SnH6C2OSF2 (P-1): theory against experiment

Volume: experiment: 11.90 Å³/atom (100 K, diffraction) | calculated: HSE06+D3 12.07 Å³/atom; rVV10 11.73 Å³/atom; CHGNet 0.3.0+D3(BJ) (machine-learned potential) 11.06 Å³/atom; vdW-DF3-opt1 11.31 Å³/atom; SevenNet-0+D3(BJ) (machine-learned potential) 12.14 Å³/atom; r²SCAN+rVV10 11.37 Å³/atom; DFT-LDA 10.27 Å³/atom; r²SCAN+D3(BJ) 11.56 Å³/atom; r²SCAN+D3(BJ)-ATM 11.65 Å³/atom